First-principles data

| Crystal | Space group | System | Theory | Remark | Result | experimental value |
|---|---|---|---|---|---|---|
| Al3P2As | Imm2 | - | r2SCAN+D3(BJ) | - | directional harmonic mean hole mass ⟨1/mh*⟩⁻¹ 0.363 m_e | - |
| FeNiB2 | Pmc21 | - | PET-MAD-S 1.6 (machine-learned potential) | - | volume per atom 8 Å³/atom | - |
| Pt2PdTiSi4 | Pm | - | PET-OMat-S (machine-learned potential) | - | G_VRH 49.58 GPa; Young's modulus (Voigt–Reuss–Hill average) 133.7 GPa | - |
| Ni3Cu3Sn2 | R3m | at 3 GPa | r2SCAN | - | volume per atom 13 Å³/atom | - |
| La2FeGaO6 | R-3 | - | PBE | not the ground state | volume per atom 12 Å³/atom | - |
| Pb2FeTaO6 | Fm-3m | +3% uniaxial strain along [111], other dimensions held | vdW-DF-C09 | not the ground state | maximum spin magnetic moment on a single atom 3.979 μB | unstrained Pb2FeTaO6 (alloy, R3m): ordered moment 3.08 μB (for Fe, 10 K, neutron powder diffraction) |
| Ti4TaCN4 | Imm2 | - | PBE | - | crystallographic density Dx 7.346 g/cm3; average nearest-neighbor distance 2.135 angstrom; cell parameter a 3.041 angstrom; cell length b 4.296 angstrom; c lattice constant 15.24 angstrom; avg. NN distance at the Ta site (6 neighbors) 2.163 angstrom | - |
| MoReS2Te2 | P-6m2 | - | PBE | - | calculated VBM–CBM gap 0.0 eV | - |
| BiOBr | Pnma | - | HSE06@PBE | - | calculated minimum vertical band gap 3.811 eV | BiOBr (P4/nmm): smallest direct gap 3.0 eV (293 K, optical absorption) |
| Sc4GaN5 | R-3m | - | PBEsol | - | calculated minimum vertical band gap 1.273 eV | - |
| FeCoPtNi | Pmmm | at 3 GPa | MACE-MPA-0 (machine-learned potential) | - | volume per atom 12 Å³/atom | - |
| WReTe4 | - | ultrathin sheet | LDA | - | D(E) averaged from about 0.2 eV below to about 0.2 eV above EF 0.347 states/eV per atom | - |
| CuS | P42/mmc | - | PBEsol | - | D(E) averaged from about 0.2 eV below to about 0.2 eV above EF 0.380 states/eV per atom; avg. Fermi velocity vF 6.411 10⁵ m/s | - |
| Ru2NF2Cl | Pmmm | - | SevenNet-0 (machine-learned potential) | doubtful: it relaxed to a cell whose proportions differ from the given one's by over 8%; without LO-TO splitting | highest Γ-point phonon frequency 502 1/cm | - |
| SrCo2As2 | I4/mmm | - | PBEsol | - | D(E) averaged from about 0.2 eV below to about 0.2 eV above EF 1.008 states/eV per atom | - |
| InGaSSe | - | sheet | vdW-DF-cx | - | calculated VBM–CBM gap 1.3 eV | - |
| NaFeNb2O6 | P4/mmm | - | PBE | - | crystallographic density Dx 4.782 g/cm3; average nearest-neighbor distance 2.145 angstrom; cell parameter a 3.972 angstrom; c lattice constant 7.939 angstrom; avg. NN distance at the Fe site (12 neighbors) 2.783 angstrom | - |
| MgCr4Se8 | R3m | on the lattice of MgCr4S8 | LDA | - | magnetic moment 0.8 μB per atom | - |
| ordered ZrSi0.5Ge0.5 | Pmn21 | -3% biaxial strain in the (001) plane | PBEsol | - | longest Zr bond length in the first coordination shell 2.953 angstrom; ε⊥ (normal to the (001) plane) 1.681 % | - |
| SnSi2O6 | C2 | -2.25% biaxial strain in the (001) plane | PBEsol | - | volume per atom 14 Å³/atom | - |
| Fe3Rh | R-3m | - | PBEsol | - | D(E) averaged from about 0.2 eV below to about 0.2 eV above EF 0.912 states/eV per atom; avg. Fermi velocity vF 3.658 10⁵ m/s; spin polarisation near the Fermi level -1.14 %; maximum spin magnetic moment on a single atom 2.518 μB | - |
| Fe6PtCo | P4/mmm | +3% biaxial strain in the (110) plane | PBE | - | magnetic moment 2.3 μB per atom | - |
| Al5As2Sb3 | R3m | - | PET-OMat-S (machine-learned potential) | - | elastic stiffness coefficient c44 28.01 GPa; isotropic Poisson ratio (VRH) 0.261; Vickers hardness predicted by an empirical model 4.702 GPa; polycrystalline longitudinal sound velocity 4.953 km s⁻¹; vt (polycrystal) 2.816 km s⁻¹; Debye temperature from elastic wave velocities 308.8 K | - |
| α-Bi | - | - | AM05 | doubtful: the k-mesh, or the interpolation on it, may be too coarse | D(E) averaged from about 0.4 eV below to about 0.4 eV above EF 0.210 states/eV per atom | - |